Simulation summary

Within PET-OMAD-S (machine-learned potential), rhombohedral PbHgAsBr [R3m] is found to have a volume of 35 Å^3/atom.
orthorhombic Zr [Ibam] was studied in PBEsol, where its volume equals 22 Å^3/atom. Experimentally, Zr (Im-3m) has a volume of 23.72 Å³/atom (diffraction).
Within EAM (force field), beta-NiAl is found to have a volume of 11 Å^3/atom. Experimentally, NiAl (Pm-3m) has a volume of 11.96 Å³/atom (diffraction).
monoclinic CSi₂ [C2/m] ((100)-plane biaxial strain: -1.6%) was studied in CHGNet 0.3.0 (machine-learned potential), where its volume equals 13 Å^3/atom.
hexagonal SiGe [P-6m2] (-1% uniaxial strain parallel to [11-20]) was studied in Tersoff (force field), where its volume equals 21 Å^3/atom.
tetragonal Bi₂Sr₂MgCu₂O₈ [I4/mmm] (at a pressure of 6 GPa) was studied in PBE+D3(BJ), where its volume equals 13 Å^3/atom.
Within LDA, trigonal SnSiGe₂ [P3m1] (-3% uniaxial strain parallel to [11-20]) is found to have a volume of 24 Å^3/atom.
tetragonal ZrWO₅ [I4mm] was studied in PBEsol, where its volume equals 19 Å^3/atom.